Formula	Space group	System	experiment	Functional	Mean atomic volume [Å^3/atom]
silver chromium disulfide	R3m	biaxially strained by -3% in the (0001) plane	unstrained AgCrS2 (R3m): volume = 17.93 Å³/atom (4 K, diffraction)	PBEsol	17
CsCl-type CaHg	-	-	-	r2SCAN	27
MgCuZn<sub>2</sub>O<sub>4</sub>	Pm	-	-	RPBE	13
SrAgAs	P63/mmc	-	volume = 24.55 Å³/atom (diffraction)	PET-OMat-S (machine-learned potential)	26
cesium hexachlororhenate(IV)	Fm-3m	-	volume = 29.96 Å³/atom (diffraction)	r2SCAN	31
SiGe<sub>5</sub>N<sub>8</sub>	I-4	biaxially strained by +1.5% in the (001) plane	-	PBEsol	11
TiSn<sub>2</sub>S<sub>6</sub>	P-3m1	biaxially strained by +1.6% in the (0001) plane	-	CHGNet 0.3.0+D3(BJ) (machine-learned potential)	21
Zn<sub>5</sub>STe<sub>4</sub>	R3m	-	-	PBE	28
Ta<sub>2</sub>NbCo<sub>9</sub>	P4/mmm	uniaxial strain ∥ [110]: +1.5%	-	LDA	11
HP3-silicon(IV) sulfide	-	biaxially strained by -0.75% in the (001) plane	unstrained SiS2 (I-42d): volume = 21.34 Å³/atom (diffraction)	r2SCAN	22
SnGeSe2	Cmc21	-	-	rev-vdW-DF2	26
Zn<sub>2</sub>Cl<sub>3</sub>Br	P3m1	-	-	PBE+D4	22